DFT results

Formula	Symmetry	System	Method	Remark	Result	experimental value
IrTeF	P3m1	-	PET-MAD-S 1.6+D3(BJ) (machine-learned potential)	-	formation energy from the elements -0.7 eV/atom	-
A15 V3Ir	-	-	DFT (LDA)	doubtful: it includes the strain energy of another functional's geometry	formation energy from the elements -0.5 eV/atom	-
VAu2	No. 12	-	DFT-r2SCAN	-	a-axis length 4.834 Å; unit-cell edge length b 8.477 Å; c-axis lattice parameter 4.871 Å; mass per unit volume 15.27 g/cc; average nearest-neighbor distance 2.593 Å; angle between the a and c axes of the conventional cell 104.2 deg	-
W2Pd4CdAu	R-3m	2 + 2 superlattice	DFT-PBEsol	-	formation energy from the elements 0.0 eV/atom	-
Li2Nb2FeRuPb2	No. 115	2 + 2 superlattice	SevenNet-0+D3(BJ) (machine-learned potential)	-	formation energy from the elements 0.0 eV/atom	-
indium monophosphide	No. 136	-	MACE-MPA-0 (machine-learned potential)	-	volume per atom 28 Å³ per atom	InP (F-43m): volume 25.41 Å³/atom (diffraction)
Ni2Al3	No. 139	-	HSE03	-	density of states N(E) averaged over approximately EF ± 0.4 eV 0.209 states/eV per atom	-
Sr2Fe2As2N	No. 12	-	PET-OMat-S (machine-learned potential)	-	formation energy from the elements -0.7 eV/atom	-
RbInAsH	No. 186	-	DFT-PBEsol	-	formation energy from the elements -0.3 eV/atom	-
Pd2B	Pnnm	-	DFT-HSE06	-	formation energy from the elements -0.4 eV/atom	-
IrCoSi	No. 129	-	v2-sregTM	doubtful: a missing or small moment may come from starting with too little spin, or none	reflectivity at 589 nm 48.11 %; refractive index at 589 nm 3.363; absorption index k at 589 nm 2.624; refractive index at 193 nm 2.058; absorption index k at 193 nm 1.987	-
In2NbVO8	No. 12	2 + 2 superlattice	DFT-PBEsol	-	hole effective mass mh* harmonically averaged over directions 1.746 mₑ	-